First-principles data

Ti₂Co [No. 139] by HSE03 => volume 14.8 Å³/atom; vs lab value: Ti2Co (Fd-3m): volume 12.70 Å³/atom (diffraction)
ordered W₁.₅Mo₁.₅Ni [No. 99] by MS0 => density of states within about 0.2 eV of the Fermi level 0.771 states/eV per atom
ScInAl₂O₆ [No. 164] by PBEsol => static permittivity 13.3
TaRuCu₃Pt [No. 8], ordered Cm structure with 42% unlike-atom pairs by PET-MAD-S 1.6 (machine-learned potential) => energy of formation -0.09 eV/atom